Computed values

Q: What does GGA-PBE give for La2WMoN6 in Pmm2 (+1.2% uniaxial strain along [010])?
A: The lattice constant a is 3.891 Å, the lattice constant b is 7.883 Å, the lattice constant c is 4.515 Å, the density is 7.693 g/cm³, the mean distance to the nearest neighbour is 2.022 Å and the shortest distance from N to its first shell of neighbours is 1.770 Å.

Task: estimate the PBE+D3(BJ) result for trigonal ordered SnS₁.₂₅Se₀.₇₅ in No. 156 (-0.5% biaxial strain in the (0001) plane).
Answer: lattice constant a 3.711 Å, lattice constant c 23.74 Å, density 5.114 g/cm³, mean distance to the nearest neighbour 2.629 Å, shortest distance from S to its first shell of neighbours 2.593 Å and longest distance from S to its first shell of neighbours 2.600 Å

When unstrained RuBr3 (P63/mcm) is measured, the volume is 26.69 Å³/atom (293 K, diffraction).
Task: estimate the PBE+D3(BJ) result for hexagonal RuBr₃ (ruthenium bromide) in No. 193 (+2.4% biaxial strain in the (0001) plane).
Answer: volume 27.1 Å³ per atom

Task: estimate the GGA-PBE result for orthorhombic CuScOTe in No. 25.
Answer: lowest optical phonon at the zone centre (negative if imaginary) 52.76 cm⁻¹

Task: estimate the r²SCAN result for W2Ta3 in Fmmm.
Answer: density of states within about 0.2 eV of the Fermi level 0.843 states/eV per atom

Q: What does r²SCAN+D3(BJ)-ATM give for Ba2ZrTiO6 in Pmm2 (at 9 GPa)?
A: The volume is 13.2 Å³ per atom.

Task: estimate the GGA-PBE result for rhombohedral ordered GaP₀.₂As₀.₈ in No. 160.
Answer: density 4.876 g/cm³, mean distance to the nearest neighbour 2.454 Å, lattice constant a 4.030 Å, lattice constant c 49.35 Å and mean distance from the Ga site to its 4 nearest neighbours 2.468 Å

Q: What does Stillinger-Weber (force field) give for rhombohedral Zn₄Cd₃S₄Se₃ in No. 160 (remark: without LO-TO splitting)?
A: The highest zone-center phonon frequency is 444 cm⁻¹.